Task: estimate the r2SCAN meta-GGA result for Cu6InSn [P-6m2] (+0.75% biaxial strain in the (0001) plane).
Answer: lattice parameter a 5.539 Å, lattice parameter c 4.252 Å, density 9.038 g cm⁻³, mean nearest-neighbor separation 2.611 Å, smallest first-neighbour distance of copper 2.570 Å and maximum distance from Cu to its first-shell neighbors 2.969 Å

Q: What does r2SCAN meta-GGA give for In<sub>2</sub>Ge<sub>2</sub>S<sub>7</sub> [Fd-3m, no. 227]?
A: The lattice parameter a is 12.17 Å, the density is 4.416 g cm⁻³, the mean nearest-neighbor separation is 2.453 Å, the smallest first-neighbour distance of indium is 2.635 Å and the maximum distance from In to its first-shell neighbors is 2.948 Å.

Task: estimate the r2SCAN meta-GGA result for W<sub>3</sub>N [P6<sub>3</sub>22, no. 182] (at a pressure of 3 GPa).
Answer: lattice parameter a 5.073 Å, lattice parameter c 4.728 Å, density 17.82 g cm⁻³, mean nearest-neighbor separation 2.093 Å, smallest first-neighbour distance of nitrogen 2.093 Å and maximum distance from N to its first-shell neighbors 2.093 Å

Experimentally, Bi2ZnBa2 (Ibam) has a = 7.28, b = 14.325, c = 7.089 Å (200 K, diffraction, on the paper's own axes).
Q: What does HSE06 hybrid DFT give for Bi<sub>2</sub>ZnBa<sub>2</sub> [Ibam, no. 72] (uniaxial strain ε = -2.4% along [010])?
A: The lattice parameter a is 7.406 Å, the b-axis lattice constant is 14.11 Å, the lattice parameter c is 7.163 Å, the density is 6.727 g cm⁻³, the mean nearest-neighbor separation is 3.076 Å and the smallest first-neighbour distance of barium is 3.408 Å.